DFT results

Q: What does PBE+U give for AgMn6Na2O12 (P-3)?
A: The volume is 11 Å³/atom.

Task: estimate the PET-OMAD-S (machine-learned potential) result for WC-type MoN.
Answer: energy relative to the NiAs type structure 90.07 meV/atom

Task: estimate the PET-OMat-S (machine-learned potential) result for ScGe3B3 (R3m).
Answer: energy of formation 0.4 eV/atom

Task: estimate the DFT-PBE result for ordered Ge0.75Si0.25O2 (C2) (under biaxial strain of +1.6% in the (010) plane).
Answer: volume 16 Å³/atom

Task: estimate the DFT-PBEsol result for Zn4TeSe3 (P-43m).
Answer: calculated band gap 1.0 eV

Task: estimate the DFT-PBE result for MgBa2Br6 (P-3m1).
Answer: density 4.080 g/cm³, mean distance to the nearest neighbour 3.034 Å, lattice constant a 5.492 Å, lattice constant c 12.12 Å and mean distance from the Br site to its first shell of neighbours 3.521 Å

Experiment gives TiTe2 (P-3m1) a volume of 26.76 Å³/atom (diffraction).
Q: What does MACE-MPA-0 (machine-learned potential) give for CdI2-type TiTe2?
A: The volume is 28 Å³/atom.

Experimentally, CdTe (F-43m) has a Poisson's ratio of 0.4 and a Debye temperature of 160 K (calorimetric, limit T to 0 K). Experimentally, CdTe (zincblende, F-43m) has a longitudinal speed of sound of 3.35 km/s and a transverse speed of sound of 1.7 km/s (300 K).
Task: estimate the DFT-r2SCAN result for wurtzite CdTe (P63mc).
Answer: elastic constant C33 69.02 GPa, elastic constant C44 11.43 GPa, Poisson's ratio (Hill average) 0.347, longitudinal speed of sound in a polycrystal 3.219 km/s, transverse speed of sound in a polycrystal 1.556 km/s and elastic Debye temperature 158.7 K

Q: What does DFT-r2SCAN give for Pb2BiTaO6 (P4/mmm)?
A: The lattice constant a is 4.236 Å, the lattice constant c is 8.504 Å, the density is 9.798 g/cm³ and the mean distance to the nearest neighbour is 2.229 Å.

Task: estimate the DFT-PBE result for TaN (P-62m) (+1.6% uniaxial deformation along [0001], cell otherwise fixed).
Answer: density of states within about 0.2 eV of the Fermi level 0.097 states/eV per atom

Task: estimate the DFT-PBE result for Al2ScBAs4 (P3m1).
Answer: calculated smallest direct gap 0.240 eV

Measurements on FeSb2 (Pnnm) find a volume of 20.32 Å³/atom (diffraction).
Task: estimate the PET-OMat-S (machine-learned potential) result for FeSb2 (Pnnm) (started as Pnn2).
Answer: volume 20 Å³/atom

Q: What does GW (G₀W₀@PBE) give for GaAlNP (Cm)?
A: The calculated band gap is 0.9 eV.

Task: estimate the RPBE result for ordered AlP0.5Sb0.5 (P3m1).
Answer: calculated smallest direct gap 0.245 eV

Task: estimate the DFT-PBEsol result for Mo5ZrN6 (C2/m).
Answer: density of states within about 0.4 eV of the Fermi level 0.388 states/eV per atom

Task: estimate the GFN1-xTB (tight binding) result for ordered Ga0.5Al0.5As (Cm) (uniaxial strain ε = +0.75% along [100]).
Answer: volume 23 Å³/atom

Task: estimate the DFT-PBEsol result for HfZrSi2O8 (I-4m2).
Answer: volume 11 Å³/atom

Task: estimate the DFT-PBEsol result for ordered CuIn0.5Ga0.5O2 (P-3m1) (remark: doubtful).
Answer: mean electronic relative permittivity 5.723 and long-wavelength refractive index (mean over directions) 2.392

Task: estimate the optB88-vdW result for ordered Zn0.5Cd0.5Te (P3m1) (uniaxial strain ε = -1.5% along [11-20]).
Answer: hole mass (harmonic mean over directions) 0.196 m_e

Task: estimate the rev-vdW-DF2 result for GeGa4Te7 (P-3m1).
Answer: density 6.439 g/cm³, mean distance to the nearest neighbour 2.831 Å, lattice constant a 4.127 Å, lattice constant c 21.76 Å and mean distance from the Ga site to its 6 nearest neighbours 2.891 Å

Q: What does rSCAN give for Mg3PbF8 (Pm-3m)?
A: The calculated smallest direct gap is 5.398 eV.

Task: estimate the vdW-DF-C09 result for Al8BC5 (R-3m) (uniaxial strain ε = +0.8% along [0001]) (remark: doubtful).
Answer: density of states within about 0.4 eV of the Fermi level 0.158 states/eV per atom

Q: What does DFT (LDA) give for AgPt2IrMo4 (Pmm2) (biaxially strained by +1.5% in the (001) plane, cell otherwise fixed)?
A: The calculated band gap is 0.0 eV.

Q: What does DFT (LDA) give for Ge2VPS5 (P3m1)?
A: The density of states at the Fermi level is 0.668 states/eV per atom, the spin polarisation near the Fermi level is 69.37 % and the largest spin moment on one atom is 1.707 μB.